Rb2ZnO2 (I4/mmm) / DFT-PBEsol / C13: 22.20 GPa / C33: 76.21 GPa / C44: 8.45 GPa / Poisson's ratio from the Hill-averaged bulk and shear moduli: 0.314 / speed of sound (longitudinal, polycrystalline): 3.389 km/s / v_t (polycrystal): 1.764 km/s
TaVIr6Al4 (I4/mmm) / HISS / electronic density of states near the Fermi level (within about 0.4 eV): 0.158 states/eV per atom / maximum phonon frequency at Γ (simulation cell): 430.6 cm-1 / mixing energy relative to TaIr3Al2 and VIr3Al2 in the P4/mmm structure: -45.35 meV per atom
NaAg3Cl3Br (P4/mmm) / r²SCAN+D3(BJ)-ATM / V/N: 21.9 Å³/atom
MgLaNi2Zn2 (P-3m1) / rSCAN / electronic density of states near the Fermi level (within about 0.2 eV): 0.456 states/eV per atom
NS2O (P-1), at 8 GPa / r²SCAN+D3(BJ) / lowest zone-centre optic mode frequency (negative when imaginary): 42.26 cm-1
Ni2P (I4/mcm), at p = 8 GPa / r²SCAN-L (remark: doubtful: it relaxed to a cell whose proportions differ from the given one's by over 8%) / V/N: 11.2 Å³/atom; vs experiment: Ni2P (P-62m) at ambient pressure: volume = 11.17 Å³/atom (diffraction)
MoO2 (Fm-3m) / DFT (LDA) / maximum site-projected spin moment: 1.460 μ_B
ordered ZnSiP0.5Sb1.5 (C2) / DFT-PBEsol (remark: doubtful) / ⟨ε_∞⟩: 15.89 / long-wavelength index of refraction (isotropic average): 3.986
MgCdH2O2F2 (Pm) / HSE06+BSE / binding energy E_b of the lowest-energy direct exciton: 1.103 eV / first bright exciton energy E_X: 3.688 eV / 589 nm refractive index with excitonic contributions included: 1.662
HfTi3CN2 (Imm2) / MACE-MPA-0 (machine-learned potential) / G_Hill: 147.0 GPa / VRH Young's modulus: 364.3 GPa / Poisson's ratio from the Hill-averaged bulk and shear moduli: 0.239 / speed of sound (longitudinal, polycrystalline): 7.679 km/s / v_t (polycrystal): 4.498 km/s / Debye temperature from elastic wave velocities: 651.8 K
ordered Ga0.25Sc0.25In0.5N (C2/m) / r²SCAN+D3(BJ)-ATM / calculated min. direct gap: 1.802 eV
ordered PdAl0.5Ga0.5 (P4/mmm) / LDA (VWN) / calculated energy gap: 0.00 eV
HgBe3S3Se (R3m) / PBEsol+D3(BJ) / V/N: 16.8 Å³/atom
IrTeBr (P3m1), using the IrTeCl cell parameters / rev-vdW-DF2 (remark: without LO-TO splitting) / highest Γ-point phonon frequency: 226 cm-1
Mg2LaPt2 (I4/mmm) / vdW-DF-cx (remark: doubtful: it includes the strain energy of another functional's geometry) / ΔE_f: -0.85 eV per atom
Ba4Pt (Pm-3m) / hybrid DFT (HSE06) (remark: without LO-TO splitting) / highest Γ-point phonon frequency: 88 cm-1